Simulation summary

BP<sub>3</sub>N<sub>6</sub> (space group #176); r2SCAN; formation energy -0.24 eV/atom
SiAs (space group #194); r2SCAN+rVV10; mean electron effective mass 0.33 m_e
MgCuGa (space group #74); r2SCAN; width of the hyperbolic range of photon energy 0.00 eV; chroma C* 2; lightness L* 88; redness a* 0.00; yellowness b* 2; least plasma energy over polarisations 5.71 eV
ZrNb<sub>3</sub> (space group #225); r2SCAN; volume 19.0 Å³/atom
CdZrO<sub>3</sub> (space group #161); r2SCAN+rVV10, averaged at 300 K; mean hole mass 3.19 mₑ
NaScS<sub>2</sub> (space group #160); HSE06; calculated least direct gap 3.67 eV
TaTc (space group #221); r2SCAN; net magnetic moment 0.00 μB/atom
Ba<sub>2</sub>PdTiO<sub>6</sub> (space group #156); HSE06; formation energy -2.29 eV/atom
MoP (space group P-6m2); r2SCAN; calculated band gap 0.00 eV; vs measured: band gap 0 eV (a metal, no gap)
TlSeH (space group #87); DD-r2SCANH with spin-orbit coupling; calculated band gap 1.20 eV
Na<sub>2</sub>SO<sub>4</sub> (space group #82); r2SCAN; net magnetic moment 0.00 μB/atom
Ca<sub>2</sub>ScAsO<sub>6</sub> (space group #148); r2SCAN; formation energy -2.87 eV/atom